Relaxed structures from a DFT study of Rh on Al's site in MgAl2O4 (Fd-3m)

They can include metastable forms and reference structures, such as a clean host or a free molecule. Learned potentials proposed many of the starting structures, and made any amorphous part.

A periodic cell (Al23Mg12O48Rh, charge +3, net moment 3 μB), relaxed in DD-RSH-CAM with forces of up to 0.12 eV/Å left:
84
Lattice="-8.0847 -4.0424 4.0424 -4.0424 4.0424 8.0847 -4.0424 8.0847 -4.0424" pbc="T T T"
Al -4.045 6.146 -1.939
O -5.91 6.17 -1.913
O -9.992 3.938 -0.094
O -4.145 6.17 -0.099
O -5.94 7.961 -0.118
Al -2.02 2.02 0.017
Al -8.069 4.043 -0.014
Al -6.062 6.064 0
O -3.919 1.908 0.115
O -6.183 4.166 0.117
O -7.978 5.957 0.098
Mg -7.015 9.156 0.949
Mg -7.042 0.998 1.014
Mg -11.118 5.088 1.007
O -3.914 0.108 1.901
O -10.261 1.857 1.864
O -2.134 1.908 1.91
O -7.989 4.147 1.909
Al -8.078 5.982 1.938
O -6.212 5.957 1.913
Al -2.025 0.019 2.013
Al -4.04 2.021 2.021
Al -6.056 4.024 2.029
O -8.192 -0.1 2.127
Al -10.023 -0.015 2.102
O -5.946 2.135 2.132
O -12.219 3.938 2.133
O -4.167 3.934 2.141
O -9.947 6.227 2.178
O -8.166 8 2.168
Mg -5.055 -0.998 3.002
Mg -9.09 2.996 3.035
Mg -4.99 7.014 2.975
O -8.2 -1.889 3.925
O -9.998 -0.1 3.932
O -4.162 2.134 3.927
O -5.953 3.922 3.931
Al -8.083 0 4.042
Al -6.06 2.023 4.025
Al -4.038 4.042 4.04
Al -10.186 5.981 4.047
O -8.174 6.209 3.951
O -9.956 8 3.96
Rh -8.084 8.084 4.041
Al -12.139 4.042 4.056
O -10.216 4.147 4.136
O -12.026 5.957 4.147
O -6.21 8.17 4.125
O -7.991 9.96 4.133
O -6.168 0.1 4.152
O -7.965 1.889 4.16
Mg -11.111 0.998 5.082
Mg -7.02 5.006 5.105
Mg -11.176 9.156 5.11
O -12.008 4.166 5.942
O -10.212 5.957 5.912
O -7.999 8.17 5.916
Al -6.141 0.015 5.983
O -7.972 0.1 5.957
O -6.169 1.875 5.956
O -3.929 4.163 5.955
Al -8.099 2.023 6.065
Al -10.096 4.023 6.069
Al -12.125 6.064 6.063
O -9.993 2.135 6.179
O -8.194 3.922 6.172
O -14.038 6.17 6.214
O -5.955 6.21 6.171
O -12.242 7.961 6.185
Mg -5.103 3.078 7.022
Mg -9.123 -0.998 7.07
Mg -9.15 7.014 7.135
O -8.198 2.134 7.963
O -9.984 3.935 7.958
O -12.224 6.17 7.98
Al -10.104 2.021 8.084
Al -8.084 4.042 8.087
Al -14.063 6.146 8.079
O -10.224 0.108 8.211
O -12.01 1.908 8.206
O -6.169 4.162 8.195
O -10.215 1.907 9.99
Al -10.112 0.019 10.1
Al -12.108 2.02 10.104

A periodic cell (Al23Mg12O48Rh, charge +2, net moment 2 μB), relaxed in DD-RSH-CAM with forces of up to 0.25 eV/Å left:
84
Lattice="-8.0847 -4.0424 4.0424 -4.0424 4.0424 8.0847 -4.0424 8.0847 -4.0424" pbc="T T T"
Al -4.037 6.117 -1.953
O -5.921 6.172 -1.912
O -9.99 3.933 -0.103
O -4.148 6.175 -0.097
O -5.944 7.962 -0.117
Al -2.019 2.02 0.01
Al -8.07 4.044 -0.011
Al -6.062 6.063 0
O -3.92 1.907 0.114
O -6.179 4.165 0.117
O -7.975 5.952 0.096
Mg -7.048 1.004 1.016
Mg -11.122 5.071 1.005
Mg -7.037 9.134 0.965
O -3.92 0.11 1.902
O -10.233 1.889 1.888
O -2.134 1.905 1.908
O -7.98 4.155 1.907
O -6.202 5.955 1.912
Al -2.026 0.01 2.015
Al -4.04 2.021 2.021
Al -6.055 4.033 2.027
Al -8.086 6.01 1.952
O -8.195 -0.102 2.131
Al -10.048 -0.003 2.087
O -5.946 2.138 2.134
O -12.227 3.93 2.135
O -4.161 3.932 2.14
O -8.203 7.965 2.114
O -9.975 6.196 2.154
Mg -5.056 -1.004 3.006
Mg -9.086 3.014 3.037
Mg -5.004 7.032 2.99
O -8.2 -1.897 3.924
O -9.991 -0.103 3.937
O -4.161 2.135 3.928
O -5.953 3.926 3.931
O -8.189 6.187 3.932
O -9.994 7.976 3.93
Al -8.083 0 4.042
Al -6.061 2.023 4.031
Al -4.04 4.042 4.041
Al -10.173 6.001 4.036
Rh -8.084 8.085 4.042
O -6.174 0.103 4.147
Al -12.137 4.041 4.054
O -10.217 4.152 4.146
O -7.965 1.898 4.16
O -12.026 5.953 4.15
O -6.171 8.194 4.155
O -7.976 9.983 4.152
Mg -11.11 1.004 5.078
Mg -7.031 5.017 5.095
Mg -11.16 9.138 5.095
O -12.006 4.167 5.946
O -10.21 5.958 5.919
Al -6.117 0.003 5.998
O -7.97 0.102 5.953
O -6.171 1.883 5.954
O -3.929 4.16 5.953
O -7.962 8.205 5.97
Al -8.092 2.022 6.065
Al -10.096 4.032 6.071
Al -12.125 6.064 6.063
O -9.99 2.136 6.179
O -8.193 3.925 6.173
O -14.04 6.169 6.208
O -5.952 6.202 6.173
O -12.243 7.96 6.181
Mg -5.091 3.068 7.032
Mg -9.118 -1.003 7.068
Mg -9.128 7.036 7.119
O -8.196 2.134 7.966
O -9.985 3.933 7.964
O -12.224 6.174 7.977
Al -10.104 2.021 8.084
Al -8.083 4.042 8.086
Al -14.077 6.126 8.091
O -10.223 0.11 8.205
O -12.011 1.908 8.204
O -6.17 4.159 8.196
O -10.218 1.906 9.989
Al -10.112 0.011 10.099
Al -12.116 2.021 10.105

A periodic cell (Al23Mg12O48Rh, charge +1, net moment 1 μB), relaxed in DD-RSH-CAM with forces of up to 0.16 eV/Å left:
84
Lattice="-8.0847 -4.0424 4.0424 -4.0424 4.0424 8.0847 -4.0424 8.0847 -4.0424" pbc="T T T"
Al -4.02 6.119 -1.985
O -5.925 6.178 -1.911
O -9.972 3.943 -0.114
O -4.147 6.18 -0.105
O -5.945 7.966 -0.112
Al -2.016 2.02 0.002
Al -8.063 4.041 -0.014
Al -6.055 6.063 -0.001
O -3.918 1.907 0.112
O -6.165 4.159 0.111
O -7.962 5.945 0.105
Mg -7.054 1.01 1.011
Mg -11.121 5.057 0.997
Mg -7.045 9.12 0.989
O -3.918 0.111 1.904
O -10.201 1.907 1.916
O -2.13 1.907 1.906
O -7.963 4.14 1.895
O -6.185 5.946 1.908
Al -2.018 0.006 2.019
Al -4.034 2.02 2.02
Al -6.049 4.033 2.022
Al -8.09 6.007 1.985
O -8.187 -0.107 2.134
Al -10.056 0.015 2.062
O -5.938 2.133 2.135
O -12.232 3.943 2.145
O -4.15 3.929 2.136
O -9.993 6.176 2.125
O -8.192 7.942 2.104
Mg -5.045 -1.013 3.019
Mg -9.074 3.027 3.044
Mg -5.023 7.047 3.009
O -8.199 -1.903 3.919
O -9.983 -0.107 3.931
O -4.149 2.133 3.928
O -5.94 3.922 3.93
O -8.218 6.097 3.901
O -10.013 7.941 3.925
Al -8.076 -0.001 4.042
Al -6.052 2.02 4.039
Al -4.032 4.041 4.04
Al -10.133 6.006 4.027
Rh -8.074 8.082 4.04
Al -12.132 4.041 4.054
O -6.168 0.105 4.15
O -7.954 1.901 4.163
O -10.223 4.139 4.155
O -12.013 5.945 4.155
O -6.138 8.225 4.155
O -7.934 10.071 4.184
Mg -11.107 1.01 5.064
Mg -7.05 5.031 5.068
Mg -11.129 9.12 5.072
O -7.967 0.104 5.949
O -3.922 4.16 5.948
O -10.209 5.947 5.933
Al -6.098 -0.017 6.019
O -6.16 1.881 5.958
O -12.007 4.159 5.953
O -7.963 8.226 5.978
Al -8.079 2.019 6.065
Al -10.096 4.034 6.068
Al -12.118 6.062 6.063
O -9.983 2.133 6.18
O -8.187 3.922 6.178
O -14.028 6.178 6.192
O -5.949 6.202 6.168
O -12.23 7.966 6.172
Mg -9.099 -1.013 7.072
Mg -5.06 3.051 7.057
Mg -9.108 7.047 7.095
O -8.189 2.133 7.968
O -9.982 3.929 7.968
O -12.223 6.18 7.97
Al -10.097 2.02 8.084
Al -8.078 4.041 8.085
Al -14.104 6.118 8.098
O -10.213 0.111 8.2
O -12.005 1.907 8.199
O -6.17 4.16 8.196
O -10.212 1.907 9.988
Al -10.099 0.006 10.1
Al -12.115 2.02 10.102

A periodic cell (Al23Mg12O48Rh), relaxed in DD-RSH-CAM with forces of up to 0.18 eV/Å left:
84
Lattice="-8.0847 -4.0424 4.0424 -4.0424 4.0424 8.0847 -4.0424 8.0847 -4.0424" pbc="T T T"
Al -4.021 6.093 -1.991
O -5.939 6.176 -1.909
O -9.972 3.941 -0.121
O -4.158 6.192 -0.093
O -5.958 7.968 -0.112
Al -2.02 2.022 -0.001
Al -8.069 4.042 -0.014
Al -6.061 6.064 0
O -3.925 1.907 0.114
O -6.165 4.16 0.111
O -7.965 5.936 0.093
Mg -7.07 1.013 1.012
Mg -11.131 5.032 0.994
Mg -7.07 9.101 1.006
O -3.927 0.112 1.906
O -10.193 1.934 1.932
O -2.137 1.906 1.907
O -7.962 4.144 1.89
O -6.184 5.951 1.909
Al -10.075 0.023 2.05
Al -2.021 -0.001 2.022
Al -4.04 2.021 2.021
Al -6.059 4.043 2.019
Al -8.103 6.034 1.991
O -8.239 7.927 2.035
O -8.182 -0.112 2.147
O -5.944 2.137 2.135
O -4.153 3.93 2.136
O -10.015 6.15 2.109
O -12.245 3.941 2.153
Mg -5.053 -1.013 3.03
Mg -9.077 3.052 3.048
Mg -5.047 7.069 3.03
O -8.202 -1.915 3.923
O -9.978 -0.112 3.943
O -4.155 2.136 3.927
O -5.946 3.928 3.929
O -8.239 6.078 3.886
O -10.089 7.927 3.887
Al -8.083 0 4.042
Al -6.061 2.021 4.043
Al -4.04 4.043 4.042
Al -10.134 6.034 4.022
Rh -8.083 8.086 4.038
O -6.188 0.112 4.143
Al -12.139 4.042 4.056
O -7.963 1.915 4.162
O -10.235 4.144 4.163
O -12.032 5.936 4.16
O -6.078 8.242 4.199
O -7.926 10.091 4.199
Mg -11.113 1.013 5.055
Mg -7.067 5.048 5.058
Mg -11.119 9.101 5.055
O -7.982 0.112 5.937
O -3.927 4.157 5.948
O -10.216 5.951 5.94
Al -6.089 -0.023 6.036
O -6.173 1.896 5.952
O -12.013 4.16 5.96
O -7.926 8.243 6.047
Al -8.082 2.021 6.064
Al -10.106 4.043 6.066
Al -12.125 6.063 6.063
O -9.99 2.137 6.181
O -8.196 3.928 6.179
O -14.034 6.176 6.186
O -5.95 6.188 6.174
O -12.237 7.967 6.167
Mg -9.095 -1.012 7.072
Mg -5.056 3.036 7.069
Mg -9.095 7.069 7.078
O -8.198 2.136 7.97
O -9.989 3.93 7.972
O -12.218 6.191 7.967
Al -10.104 2.021 8.085
Al -8.083 4.043 8.085
Al -14.116 6.093 8.104
O -10.218 0.112 8.198
O -12.01 1.907 8.2
O -6.176 4.157 8.197
O -10.218 1.906 9.988
Al -10.102 -0.001 10.103
Al -12.125 2.022 10.105

A periodic cell (Al23Mg12O48Rh, charge -1, net moment 1 μB), relaxed in DD-RSH-CAM:
84
Lattice="-8.0847 -4.0424 4.0424 -4.0424 4.0424 8.0847 -4.0424 8.0847 -4.0424" pbc="T T T"
Al -4.013 6.134 -2.006
O -5.95 6.197 -1.92
O -9.928 3.988 -0.149
O -4.184 6.209 -0.086
O -5.991 7.973 -0.1
Al -2.033 2.033 -0.012
Al -8.053 4.047 -0.043
Al -6.069 6.069 -0.005
O -3.939 1.915 0.106
O -6.148 4.164 0.09
O -7.955 5.928 0.075
Mg -7.092 1.026 1.002
Mg -11.163 4.983 0.964
Mg -7.098 9.092 1.032
O -7.946 4.107 1.833
O -3.94 0.12 1.903
O -2.152 1.918 1.903
O -6.188 5.94 1.91
Al -2.032 0.009 2.028
Al -10.09 0.062 2.038
O -10.164 1.973 1.963
Al -4.048 2.026 2.016
Al -6.064 4.043 2.004
Al -8.125 6.002 1.994
O -8.266 7.877 1.985
O -5.945 2.134 2.129
O -4.156 3.933 2.128
O -10.059 6.122 2.069
O -8.185 -0.106 2.15
O -12.277 3.988 2.199
Mg -5.056 -1.016 3.038
Mg -5.085 7.086 3.044
Mg -9.06 3.111 3.068
O -8.309 5.828 3.819
O -8.218 -1.919 3.91
O -9.978 -0.107 3.943
O -4.157 2.137 3.926
O -5.943 3.921 3.924
O -10.143 7.877 3.862
Al -8.091 0.005 4.037
Al -6.063 2.019 4.044
Al -4.046 4.047 4.035
Al -10.133 6.002 4.002
Rh -8.09 8.091 4.037
O -6.204 0.116 4.131
Al -12.17 4.047 4.075
O -7.963 1.929 4.165
O -10.294 4.106 4.181
O -12.053 5.928 4.173
O -6.038 8.302 4.212
O -7.873 10.353 4.255
Mg -11.126 1.026 5.036
Mg -7.085 5.04 5.043
Mg -11.096 9.092 5.03
O -7.997 0.116 5.924
O -3.936 4.173 5.932
O -10.218 5.94 5.94
Al -6.092 -0.052 6.036
O -6.172 1.895 5.956
O -12.038 4.164 5.98
Al -8.084 2.019 6.065
Al -10.124 4.043 6.063
Al -12.133 6.068 6.058
O -12.228 7.973 6.137
O -7.916 8.302 6.089
O -9.999 2.134 6.183
O -8.203 3.921 6.184
O -14.048 6.197 6.177
O -5.968 6.201 6.16
Mg -9.083 7.087 7.043
Mg -9.09 -1.016 7.072
Mg -5.055 3.055 7.073
O -12.214 6.209 7.943
O -8.202 2.137 7.97
O -9.999 3.933 7.972
Al -10.112 2.026 8.079
Al -8.093 4.047 8.081
Al -14.133 6.134 8.115
O -10.224 0.12 8.188
O -12.021 1.915 8.189
O -6.196 4.173 8.192
O -10.225 1.918 9.975
Al -10.099 0.009 10.096
Al -12.14 2.033 10.095

A periodic cell (Al23Mg12O48Rh, charge -2), relaxed in DD-RSH-CAM with forces of up to 0.11 eV/Å left:
84
Lattice="-8.0847 -4.0424 4.0424 -4.0424 4.0424 8.0847 -4.0424 8.0847 -4.0424" pbc="T T T"
Al -3.995 6.191 -1.995
O -5.947 6.218 -1.932
O -9.839 4.045 -0.2
Al -8.006 4.048 -0.088
O -4.209 6.215 -0.064
O -6.033 7.97 -0.062
Al -2.038 2.034 -0.023
Al -6.068 6.07 -0.004
O -3.942 1.92 0.096
O -6.106 4.167 0.055
O -7.926 5.922 0.055
Mg -11.218 4.833 0.909
Mg -7.1 1.04 1.002
Mg -7.132 9.077 1.085
O -7.899 4.052 1.749
O -3.947 0.122 1.905
O -2.167 1.925 1.903
O -6.191 5.92 1.922
Al -2.044 0.017 2.049
Al -10.092 0.115 2.035
O -10.121 2.028 2.007
Al -4.048 2.025 2.016
Al -6.053 4.035 1.985
Al -8.146 5.947 1.987
O -10.103 6.064 2.024
O -8.286 7.804 1.972
Al -10.135 7.978 1.993
O -5.931 2.126 2.13
O -4.15 3.929 2.128
O -8.183 -0.104 2.152
O -12.327 4.046 2.288
Mg -5.054 -1.033 3.048
Mg -9.01 3.25 3.118
Mg -5.137 7.104 3.077
O -8.399 5.473 3.729
O -10.156 7.804 3.842
O -8.228 -1.932 3.9
O -9.975 -0.104 3.944
O -4.156 2.131 3.936
O -5.934 3.913 3.924
Al -8.091 0.004 4.036
Al -4.047 4.047 4.037
Al -10.14 5.948 3.981
Rh -8.094 8.096 4.034
O -6.208 0.111 4.127
Al -6.061 2.016 4.054
Al -12.217 4.047 4.121
O -7.956 1.941 4.172
O -10.379 4.053 4.23
O -12.072 5.921 4.202
O -6.029 8.378 4.227
O -7.775 10.727 4.353
Mg -11.126 1.039 5.028
Mg -7.101 5.046 5.026
Mg -11.043 9.076 4.997
O -8.001 0.112 5.919
O -3.937 4.179 5.923
O -10.206 5.919 5.937
O -6.16 1.882 5.968
O -12.072 4.168 6.021
Al -8.074 2.016 6.068
Al -10.141 4.035 6.075
Al -12.132 6.07 6.059
O -5.981 6.212 6.147
O -12.19 7.97 6.095
O -7.9 8.378 6.098
O -9.998 2.126 6.197
O -8.203 3.913 6.193
O -14.06 6.219 6.181
Mg -9.05 7.104 6.99
Mg -9.079 -1.033 7.073
Mg -5.035 3.042 7.093
O -12.192 6.216 7.918
O -8.192 2.131 7.972
O -10.001 3.929 7.979
Al -10.112 2.025 8.079
Al -8.091 4.046 8.08
Al -14.123 6.191 8.134
O -10.222 0.121 8.18
O -12.032 1.921 8.186
O -6.206 4.18 8.192
O -10.225 1.925 9.961
Al -10.079 0.018 10.083
Al -12.15 2.034 10.09

A periodic cell (Al23Mg12O48Rh, charge -3, net moment 1 μB), relaxed in DD-RSH-CAM:
84
Lattice="-8.0847 -4.0424 4.0424 -4.0424 4.0424 8.0847 -4.0424 8.0847 -4.0424" pbc="T T T"
Al -3.988 6.185 -1.984
O -5.956 6.243 -1.899
O -3.739 4.4 -1.709
O -9.827 4.033 -0.208
Al -7.993 4.045 -0.098
O -6.048 7.985 -0.06
Al -2.015 2.031 -0.021
O -6.094 4.173 0.049
O -7.922 5.917 0.041
Al -6.068 6.082 0
O -4.221 6.259 -0.019
O -3.93 1.92 0.088
Mg -11.202 4.806 0.902
Mg -7.093 1.038 0.998
Mg -7.151 9.067 1.098
O -7.882 4.06 1.735
O -3.945 0.131 1.903
O -2.15 1.93 1.907
O -6.197 5.935 1.924
O -8.333 7.804 1.923
Al -4.038 2.034 2.004
O -10.077 2.071 2.007
Al -6.047 4.049 1.974
O -10.097 6.022 1.985
Al -8.16 5.975 1.965
Al -10.143 7.961 1.963
Al -2.04 0.025 2.062
Al -10.054 0.132 2.053
O -5.921 2.136 2.119
O -4.139 3.935 2.119
O -8.146 -0.115 2.161
O -12.321 4.035 2.284
Mg -5.045 -1.031 3.047
Mg -8.992 3.291 3.112
Mg -5.147 7.111 3.103
O -8.394 5.484 3.7
O -10.429 7.734 3.731
O -8.203 -1.96 3.895
O -4.153 2.14 3.927
O -5.927 3.932 3.918
O -9.914 -0.119 3.967
Al -8.074 0.005 4.025
Al -6.059 2.031 4.044
Al -4.037 4.047 4.034
Al -10.147 5.951 3.983
O -6.209 0.123 4.099
Al -12.226 4.045 4.135
O -7.944 1.968 4.153
O -10.376 4.058 4.232
O -12.114 5.873 4.218
Rh -8.396 8.089 4.343
O -5.97 8.373 4.285
O -7.747 10.687 4.347
Mg -11.124 1.026 4.978
Mg -7.111 5.078 5.023
Mg -10.983 9.062 4.992
O -8.017 0.128 5.864
O -6.163 1.896 5.948
O -3.923 4.16 5.923
O -10.234 5.892 5.949
O -12.072 4.151 6.043
Al -14.107 8.086 6.042
Al -8.068 2.019 6.052
Al -10.153 4.025 6.078
Al -12.134 6.054 6.064
O -12.182 7.963 6.089
O -9.996 2.121 6.189
O -8.202 3.92 6.188
O -14.057 6.2 6.19
O -5.953 6.197 6.158
Mg -9.041 7.116 6.935
Mg -9.021 -1.018 7.078
Mg -5.028 3.013 7.107
O -12.172 6.217 7.918
O -8.179 2.132 7.967
O -9.991 3.918 7.983
Al -10.095 2.015 8.077
Al -8.079 4.047 8.075
O -10.207 0.114 8.176
O -12.019 1.911 8.19
O -6.192 4.172 8.196
Al -14.097 6.16 8.153
O -10.208 1.914 9.96
Al -12.134 2.019 10.095

A periodic cell (Al23Mg12O48Rh, charge -4), relaxed in DD-RSH-CAM with forces of up to 0.22 eV/Å left:
84
Lattice="-8.0847 -4.0424 4.0424 -4.0424 4.0424 8.0847 -4.0424 8.0847 -4.0424" pbc="T T T"
Al -4.09 6.054 -2.015
Al -6.106 8.104 -1.931
O -6.065 6.276 -1.753
O -3.738 4.273 -1.619
O -9.79 4.037 -0.213
Al -7.981 4.056 -0.078
Al -2.013 2 -0.003
O -4.225 6.258 -0.002
O -6.026 8.039 0.005
O -3.946 1.893 0.12
O -6.106 4.161 0.111
O -7.925 5.88 0.073
Al -6.088 6.118 0.063
Mg -11.197 4.738 0.907
Mg -7.119 0.993 1.007
Mg -7.184 9.114 1.166
O -8.361 7.753 1.723
O -7.912 4.084 1.82
O -3.972 0.126 1.929
O -2.159 1.914 1.932
O -6.189 5.939 1.939
Al -10.091 0.062 2.022
O -10.097 1.97 1.988
Al -4.052 2.02 2.021
Al -6.059 4.054 1.993
O -10.1 5.96 2.016
Al -8.174 5.991 1.995
Al -10.121 8.006 1.97
O -5.95 2.129 2.113
O -4.141 3.922 2.117
O -8.152 -0.169 2.171
O -12.345 3.983 2.272
Mg -5.034 -1.045 3.106
Mg -9.065 3.158 3.052
Mg -5.092 7.093 3.066
O -10.316 7.714 3.747
O -8.318 5.795 3.795
O -8.194 -2.011 3.909
O -4.173 2.142 3.921
O -5.942 3.942 3.889
Al -10.114 5.959 3.947
O -9.894 -0.183 4.004
Al -8.08 -0.034 4.029
Al -6.107 2.026 4.002
Al -4.037 4.03 4.033
Rh -8.649 8.946 4.001
O -6.249 0.117 4.077
O -8.019 1.925 4.101
Al -12.204 4.047 4.112
O -10.31 4.079 4.199
O -12.067 5.884 4.192
O -5.87 8.322 4.265
O -7.637 10.717 4.315
Mg -11.139 0.979 4.928
Mg -7.1 5.056 5.019
Mg -10.928 9.15 4.954
O -6.275 1.986 5.807
O -7.999 0.115 5.886
O -3.921 4.146 5.914
O -10.193 5.92 5.934
Al -8.102 2.019 6.014
O -12.019 4.167 6.019
Al -12.086 6.085 6.041
Al -14.073 8.088 6.045
Al -10.133 4.035 6.06
O -12.139 7.977 6.074
O -10.013 2.112 6.161
O -8.228 3.933 6.176
O -13.986 6.207 6.18
O -5.954 6.158 6.163
Mg -9.07 7.088 7.029
Mg -9.027 -1.032 7.073
Mg -5.099 2.979 7.084
O -8.214 2.138 7.945
O -12.13 6.231 7.924
O -10.005 3.915 7.974
Al -10.097 2.004 8.067
Al -8.093 4.033 8.089
Al -14.046 6.097 8.132
O -10.2 0.101 8.173
O -12.005 1.891 8.183
O -6.217 4.175 8.214
O -10.196 1.907 9.962
Al -12.126 1.989 10.107

A periodic cell (Al23Mg12O48Rh, charge +4, net moment 2 μB), relaxed in DD-RSH-CAM with forces of up to 0.40 eV/Å left:
84
Lattice="-8.0847 -4.0424 4.0424 -4.0424 4.0424 8.0847 -4.0424 8.0847 -4.0424" pbc="T T T"
Al -4.04 6.139 -1.951
Al -6.07 8.078 -2.016
O -5.908 6.166 -1.896
O -9.988 4 -0.085
O -4.117 6.153 -0.103
O -5.908 7.943 -0.114
Al -8.058 4.046 -0.014
Al -6.045 6.034 0.003
O -3.915 1.895 0.144
Al -2.029 1.984 0.063
O -6.19 4.129 0.108
O -7.955 5.972 0.16
Mg -6.874 9.275 0.845
Mg -7.084 1.001 1.019
Mg -11.118 5.123 1.019
O -10.206 1.765 1.788
O -3.92 0.08 1.921
O -7.993 4.101 1.911
O -6.164 5.843 1.905
O -2.141 1.874 1.953
Al -4.05 1.99 2.043
Al -6.039 3.967 2.028
Al -8.018 5.897 2.007
O -8.242 -0.093 2.149
O -12.189 3.931 2.135
O -5.956 2.101 2.15
O -4.166 3.903 2.168
O -9.884 6.336 2.159
Al -10.06 -0.012 2.274
O -7.466 8.031 2.369
Mg -4.885 6.899 2.835
Mg -5.057 -1.003 3.044
Mg -9.091 2.955 3.024
O -6.489 8.087 3.382
O -8.226 -1.885 3.94
O -10.038 8.058 3.948
O -10.011 -0.114 4.023
Al -8.111 0.001 4.046
Al -6.07 2.015 4.045
O -4.18 2.117 3.951
O -5.967 3.9 3.954
Al -12.12 4.032 4.038
Al -10.154 5.933 4.049
O -8.227 6.17 3.952
Al -4.062 4.041 4.065
O -10.211 4.129 4.115
O -12 5.971 4.12
Rh -8.257 8.101 4.139
O -6.204 0.087 4.178
O -7.979 1.884 4.185
O -7.987 9.998 4.219
Mg -11.131 0.986 5.127
Mg -7.041 5.016 5.103
Mg -11.242 9.238 5.159
O -12.005 4.191 5.915
O -10.213 5.966 5.901
Al -6.328 0.008 5.971
O -8.071 0.111 5.96
O -6.162 1.818 5.99
O -3.95 4.181 5.971
O -7.98 8.186 5.988
Al -8.151 2.054 6.071
Al -10.106 4.041 6.084
Al -12.119 6.095 6.054
O -10.036 2.162 6.191
O -8.207 3.929 6.18
O -14.031 6.276 6.186
O -5.989 6.253 6.169
O -12.24 7.996 6.199
Mg -5.099 3.07 7.038
Mg -9.162 -0.993 7.091
Mg -9.149 6.978 7.159
O -8.231 2.146 7.956
O -10.003 3.956 7.968
O -12.27 6.16 7.957
Al -14.106 6.252 8.04
Al -10.131 2.046 8.097
Al -8.1 4.044 8.104
O -10.247 0.128 8.215
O -12.035 1.921 8.222
O -6.173 4.148 8.21
O -10.232 1.94 10.001
Al -10.117 0.073 10.09
Al -12.136 2.028 10.112

A periodic cell (Al23Mg12O48Rh, charge +4, net moment 4 μB), relaxed in DD-RSH-CAM with forces of up to 0.12 eV/Å left:
84
Lattice="-8.0847 -4.0424 4.0424 -4.0424 4.0424 8.0847 -4.0424 8.0847 -4.0424" pbc="T T T"
Al -6.043 8.074 -1.994
Al -4.052 6.087 -1.924
O -5.919 6.154 -1.897
O -9.99 3.911 -0.089
O -4.148 6.163 -0.082
O -5.943 7.944 -0.109
Al -2.015 2.005 0.012
Al -8.065 4.037 -0.01
Al -6.063 6.045 0.015
O -3.91 1.894 0.134
O -6.176 4.145 0.137
O -7.977 5.946 0.104
Mg -7.044 1.031 1.039
Mg -11.132 5.04 1.006
Mg -6.993 9.096 1.004
O -3.913 0.108 1.947
O -10.269 1.885 1.864
O -2.116 1.889 1.902
O -7.978 4.153 1.914
O -6.218 5.947 1.931
Al -8.1 6.014 1.945
Al -3.993 2.034 2.022
Al -6.064 4.032 2.036
O -8.188 -0.098 2.143
Al -10.061 -0.007 2.065
O -12.225 3.905 2.142
O -9.99 6.179 2.14
O -8.254 7.993 2.096
O -5.936 2.121 2.191
O -4.164 3.922 2.172
Mg -9.223 3.115 2.908
Mg -5.064 -1.009 3.041
Mg -5.031 7.034 3.002
O -8.194 -1.928 3.92
O -9.979 -0.104 3.936
O -4.066 2.14 3.95
O -8.207 6.215 3.936
O -10.041 7.986 3.893
Al -8.1 -0.1 4.04
Al -5.841 2.014 4.047
O -5.971 3.885 3.965
Al -12.169 4.038 4.048
Al -10.205 6.032 4.028
Rh -8.104 8.097 4.036
O -6.227 0.177 4.141
Al -4 4.062 4.05
O -10.243 4.161 4.14
O -8.022 9.935 4.111
O -8.291 1.908 4.229
O -12.046 5.941 4.158
O -6.17 8.181 4.168
Mg -11.131 0.98 5.08
Mg -7.018 5.087 5.056
Mg -11.144 9.104 5.126
O -7.993 0.086 5.949
O -6.277 1.941 5.882
O -12.035 4.153 5.948
O -3.92 4.161 5.948
O -10.227 5.946 5.908
Al -6.137 -0.021 6.014
Al -10.21 4.025 5.992
O -7.963 8.178 5.968
Al -12.134 6.07 6.067
Al -14.144 8.084 6.08
Al -8.145 1.929 6.187
O -9.999 2.124 6.189
O -8.262 3.935 6.249
O -14.034 6.163 6.222
O -5.942 6.186 6.185
O -12.248 7.954 6.196
Mg -5.103 3.073 7.009
Mg -9.126 -1.033 7.085
Mg -9.133 7.019 7.117
O -9.882 3.965 7.874
O -8.191 2.127 8.008
O -12.211 6.161 7.987
Al -10.098 1.973 8.103
Al -14.057 6.096 8.086
O -10.203 0.115 8.213
O -11.993 1.925 8.2
Al -8.006 4.032 8.208
O -6.165 4.137 8.207
O -10.215 1.928 9.985
Al -12.111 2.016 10.1
